First-principles data

r2SCAN gives hexagonal Cs2NaGaF6 a net moment of 0.0 μB per atom.

HSE06 predicts that ordered Cd0.8Zn0.2O (R3m, no. 160) has a calculated least direct gap of 1.10 eV, a calculated band gap with spin-orbit coupling of 1.09 eV, a density of 6.41 g/cm³ and an energy above competing phases of 60 meV/atom. In the lab, Cd0.8Zn0.2O (alloy, Fm-3m) shows an optical gap of 2.52 eV (film, Optical gap).

r2SCAN gives the (211) surface of BaAu3Cd2 (Pnma) a work function of 3.4 eV.

r2SCAN gives Mn2Co3Ga (Cmmm, no. 65) a net moment of 0.0 μB per atom.

r2SCAN predicts that Nb3AlB8 (P6/mmm, no. 191) has a share of the positive part of the expansion at 300 K that modes with a negative Grüneisen parameter cancel, by r2SCAN of 0.00 % and a mean linear thermal expansion at 300 K in the full quasi-harmonic approximation by r2SCAN of 7.0 10⁻⁶/K.

r²SCANh gives La2Be2O5 (C2/c, no. 15) a calculated least direct gap of 5.51 eV, a calculated band gap with spin-orbit coupling of 5.42 eV, a density of 6.10 g/cm³ and an energy above competing phases of 8 meV/atom. As measured, La2Be2O5 (C2/c) has a density of 6.061 g/cm³ (monoclinic, single crystal, X-ray density, X-ray diffraction).

r2SCAN predicts that the (012) Tb3Ag3Ga8 surface (Immm, no. 71) has a surface energy of 1.1 J/m².

r2SCAN gives the (211) Ti3Ga3C surface (Fd-3m, no. 227) a surface energy of 1.6 J/m².

r²SCAN, harmonic predicts that BaAu4Ga4 (I4/m, no. 87) (element: Ba) has a root-mean-square displacement of Ba along one axis at 298 K by r2SCAN of 0.157 Å.

HSE06 gives CaNb4O8 (Cm) a volume of 12 Å³ per atom.

AMSET without the carriers' screening of phonons (r²SCAN's bands fitted to HSE06's, with spin-orbit coupling) gives kesterite Ag2ZnGeS4 a mobility of holes at 600 K by AMSET of 6 cm²/(V s), a peak power factor with holes at 600 K by AMSET of 10.9 μW/(cm K²), a Seebeck coefficient with 10¹⁹ holes per cm³ at 600 K by AMSET of 497 μV/K, a peak figure of merit with holes at 600 K for an assumed lattice of 0.46, a mobility of holes at 600 K by AMSET along the second-best axis of 6 cm²/(V s) and a rate at which polar phonons scatter holes in the pure crystal at 600 K of 191.1 per ps.

evGW0 from r²SCAN predicts that LiBeAs (P4/nmm, no. 129) has a least direct gap by evGW0 of 2.41 eV.